Simulation summary

KTl₂TaSe₄ (potassium thallium tantalum selenide) in I4̄2m; DD-r2SCANH; calculated minimum vertical band gap 3.117 eV
scheelite-type BaMoO4 in I41/a, -3% uniaxial strain along [100]; DFT-HSE06; calculated minimum vertical band gap 5.692 eV; directionally averaged hole effective mass (harmonic mean) 3.056 m0; elastic strain energy 2.731 meV per atom; stress along the uniaxial loading direction (positive for tension) -1.614 GPa; vs experiment: BaMoO4 (I41/a): optical gap 4.43 eV (at an unstated temperature, by optical absorption, on a single crystal)
Se₃Te₂ in Cc, +3.6% equibiaxial strain in (001); DD-r2SCANH; calculated minimum vertical band gap 1.795 eV; vs experiment: Te0.4Se0.6 (alloy, P3121): band gap 1.25 eV (film, transmittance and reflectance)
GaAl₅P₅As in P3m1, under biaxial strain of -3.6% in the (0001) plane, other dimensions fixed; sX-LDA; calculated minimum vertical band gap 2.445 eV
KLaTi₂O₆ (potassium lanthanum titanium oxide) in Amm2, constrained to the KLaZr₂O₆ lattice; DFT-HSE06; calculated minimum vertical band gap 4.418 eV
KSbF₄ in C2; DFT-r2SCAN; calculated minimum vertical band gap 4.877 eV
C₂₂H₄F₈O₂ in P1̄; rVV10; calculated minimum vertical band gap 1.926 eV
KAg2AsCl6 in R-3; DFT-HSE06; calculated minimum vertical band gap 4.290 eV
GeCl₃F₃Si in C2/m, external pressure of 4 GPa; LC-ωPBE; calculated minimum vertical band gap 11.92 eV
FeNb₂S₆ (iron niobium sulfide) in Cm; DSH; calculated minimum vertical band gap 1.990 eV
ordered Mg₀.₄Hg₀.₄Zn₀.₂Se in I4̄m2; DFT-r2SCAN; calculated minimum vertical band gap 0.830 eV
C₅H₁₀N₂O₅ in C2/c, external pressure of 1.5 GPa; rVV10; calculated minimum vertical band gap 4.574 eV
C₈H₂Cl₄O₄ in C2/m, external pressure of 4.5 GPa; GW (G0W0@PBEsol); calculated minimum vertical band gap 5.165 eV
Pb₅CdSeTe₅ in P3m1, constrained to the Pb₅ZnSeTe₅ lattice; vdW-DF2; calculated minimum vertical band gap 1.100 eV
LiCN (lithium cyanide) in Pnma, +2.4% shear, axes [001] and [010]; LAK; calculated minimum vertical band gap 6.153 eV
C₃₂H₃₀O₈S₂ in P1̄, external pressure of 1 GPa; HSE06+D3(BJ); calculated minimum vertical band gap 1.200 eV; directionally averaged hole effective mass (harmonic mean) 5.759 m0
MgCdHg2Se4 in I-42m; SG4; calculated minimum vertical band gap 0.203 eV
C₆H₁₂N₂S₄ in P1̄, external pressure of 2 GPa; HISS; calculated minimum vertical band gap 1.381 eV
Lu₃CuO₆ (lutetium copper oxide) in P1̄, uniaxially strained by +3% along [010]; MS0; calculated minimum vertical band gap 1.071 eV
CBr₄ (carbon tetrabromide) in Cmc2₁; rev-vdW-DF2; calculated minimum vertical band gap 2.607 eV
2H-aluminum phosphide, -2.25% equibiaxial strain in (0001); DFT-PBEsol; calculated minimum vertical band gap 2.676 eV; vs experiment: unstrained AlP (F-43m): smallest direct gap 3.62 eV
ordered Sn₀.₂₅Ge₀.₇₅S₀.₅Te₀.₂₅Se₀.₂₅ in Cm, external pressure of 1.5 GPa; DFT-HSE06; calculated minimum vertical band gap 0.230 eV
NaSnCl₃ (sodium tin trichloride) in Cm; DFT-HSE06; calculated minimum vertical band gap 4.178 eV
rhombohedral potassium niobate, +1% equibiaxial strain in (101̄0); GW (G0W0@LDA); calculated minimum vertical band gap 4.450 eV
Ca2BO3F in R-3c; B3LYP; calculated minimum vertical band gap 5.385 eV; G_VRH 9.56 GPa; isotropic Young's modulus in the Voigt–Reuss–Hill (VRH) scheme 27.09 GPa; elastic stiffness c11 83.37 GPa; elastic stiffness c12 40.72 GPa; elastic stiffness c13 42.13 GPa
C₃H₁₂AlN in R3m; HSE06+D3; calculated minimum vertical band gap 6.820 eV
thiourea (CH₄N₂S) phase VI; HLE17; calculated minimum vertical band gap 3.859 eV
ordered Ga₀.₅Al₀.₅P₀.₅As₀.₅ in P3m1, +1.5% equibiaxial strain in (0001); QSGW; calculated minimum vertical band gap 2.253 eV
ScInTe₃ (scandium indium telluride) in Cmc2₁, uniaxially strained by -4.5% along [100]; M08-HX; calculated minimum vertical band gap 3.592 eV
KYHfTiO6 in F-43m; DFT-HSE06; calculated minimum vertical band gap 3.790 eV
Li₂HgGeS₂Se₂ in Fmm2, -1% equibiaxial strain in (001); GW (G0W0@HSE06); calculated minimum vertical band gap 2.873 eV
MgPb₄S₅ (magnesium lead sulfide) in R3̄m; DFT-HSE06; calculated minimum vertical band gap 1.067 eV